{"compound": "PbSiC", "space_group": "P-3m1, #164", "method": "HSE12s", "computed band-gap energy [eV]": 0.00}
{"compound": "BaSrAuAs", "space_group": "F-43m, #216", "method": "DFT (r2SCAN)", "D_calc [g/cm^3]": 6.931, "mean nearest-neighbor separation [Å]": 3.381, "lattice parameter along the a axis [Å]": 7.809, "mean distance between the arsenic site and the 8 closest atoms [Å]": 3.381}
{"compound": "tantalum phosphide", "space_group": "I4_1md, #109", "system": "-1.6% uniaxial strain along [110]", "method": "DFT (PBEsol)", "volume [Å^3/atom]": 15.3}
{"compound": "L12 Au3Cu", "system": "-4.5% uniaxial strain along [111], other dimensions held", "method": "DFT (PBEsol)", "computed band-gap energy [eV]": 0.00, "experiment": "unstrained Au3Cu (ordered L1_2, Pm-3m): band gap 0 eV (metallic, no gap)"}
{"compound": "Al2Co3RhNi2", "space_group": "Fmmm, #69", "method": "DFT (PBEsol)", "ν_VRH": 0.338, "polycrystalline longitudinal elastic wave velocity v_l [km s⁻¹]": 6.012, "S-wave velocity of the polycrystalline material [km s⁻¹]": 2.973, "Debye temperature from elastic constants [K]": 440.1}
{"compound": "BeZn4Se3Te2", "space_group": "Imm2, #44", "method": "DFT (PBEsol)", "reciprocal of the direction-averaged inverse hole effective mass [m0]": 0.242, "Voigt–Reuss–Hill shear modulus [GPa]": 29.25, "E_VRH [GPa]": 75.61, "ν_VRH": 0.292, "polycrystalline longitudinal elastic wave velocity v_l [km s⁻¹]": 4.286}
{"compound": "PbTiF6", "space_group": "Fm-3m, #225", "method": "DFT (LDA)", "ε_∞ (isotropic average)": 2.513, "static refractive index n(0) averaged over directions": 1.585, "signed birefringence (n_ε − n_ω)": 0.000}
{"compound": "ZrTi2ZnIn2", "space_group": "I4/mmm", "method": "hybrid DFT (HSE06)", "computed band-gap energy [eV]": 0.00}
{"compound": "Al3PAs2", "space_group": "I-4m2, #119", "method": "hybrid DFT (HSE06)", "computed minimum vertical band gap [eV]": 2.538, "reciprocal of the direction-averaged inverse hole effective mass [m0]": 0.284}
{"compound": "magnesium dititanate", "space_group": "Cmcm, #63", "method": "DFT (PBEsol)", "volume [Å^3/atom]": 13.1, "experiment": "volume 11.37 Å³/atom (diffraction)"}
{"compound": "VMo3Ru4", "space_group": "P-6m2", "method": "DFT (PBEsol)", "volume [Å^3/atom]": 14.1}
{"compound": "AuAsTe4", "space_group": "C2/m, #12", "method": "DFT (PBEsol)", "distance from gold to the closest atom in its first coordination shell [Å]": 2.808, "maximum first-shell bond length around gold [Å]": 2.843}
{"compound": "Cd2ZnS2Te", "space_group": "P3m1, #156", "method": "DFT (r2SCAN)", "lattice parameter along the a axis [Å]": 4.182, "c lattice constant [Å]": 10.46, "D_calc [g/cm^3]": 5.051, "mean nearest-neighbor separation [Å]": 2.532}
{"compound": "Hf2GeN4", "space_group": "I-42d, #122", "system": "-1.2% uniaxial strain along [001]", "method": "DFT (r2SCAN)", "lowest q = 0 optical phonon frequency ν_opt (minus sign if imaginary) [cm^-1]": 81.96, "ε_∞ (isotropic average)": 6.898, "static refractive index n(0) averaged over directions": 2.626, "signed birefringence (n_ε − n_ω)": 0.086}
{"compound": "NbRu5Al4", "space_group": "P4/mmm, #123", "method": "DFT (r2SCAN)", "DOS near E_F (about ±0.2 eV) [states/eV per atom]": 0.581}
{"compound": "rock salt cadmium selenide", "method": "DFT (r2SCAN)", "volume [Å^3/atom]": 23.0, "experiment": "CdSe (P63mc): volume 28.05 Å³/atom (diffraction)"}